First-principles data

At the GGA-PBEsol level, Au₂CuIn₂Sn (R3m) shows a formation energy of -0.11 eV per atom.
According to rMS-RPBEl, InGa5Sb6 (R3) has a formation energy of -0.12 eV per atom.
At the LDA level, ZrPd₂Si₂ (I4/mmm) shows a formation energy of -0.87 eV per atom.
According to r²SCAN, Lu₄Si₃GeO₁₄ (Pm) has a mean atomic volume of 12.5 Å³/atom.
According to DD-r2SCANH, K2AgRhF6 (Fm-3m) has a calculated band gap of 5.48 eV.
At the MACE-MPA-0 (machine-learned potential) level, CsRbHfCl6 (F-43m) shows a mean atomic volume of 33.2 Å³/atom.
Experiment gives unstrained BaSi2 (Pnma) a volume of 29.03 Å³/atom (diffraction). At the GGA-PBEsol level, orthorhombic BaSi₂ (-3% [010] uniaxial strain) shows a mean atomic volume of 27.4 Å³/atom.
At the HSE06+D3(BJ) level, MgGa₂SnO₆ (P3̄m1) shows a calculated band gap of 2.04 eV.
At the LDA level, BaLaZn₂Si₂ (P3̄m1) (biaxial ε_∥ = -2%, (0001) plane) shows an electronic DOS in a window of about ±0.2 eV centered on the Fermi energy of 0.626 states/eV per atom.
At the HSE06+D3(BJ) level, Sc₃VO₄Cl₄ (Fmm2) (remark: doubtful: it includes the strain energy of another functional's geometry) shows an energy relative to the composition-weighted average of ScOCl and VOCl in their Pmmn forms of 8.204 meV per atom.
According to GGA-PBEsol, BaAg2VS4 (I222) (remark: without LO-TO splitting) has a top zone-centre optical mode of 420 cm-1.
According to HSE, BeLi₂SnS₄ (I4̄) has a calculated direct band gap of 3.655 eV.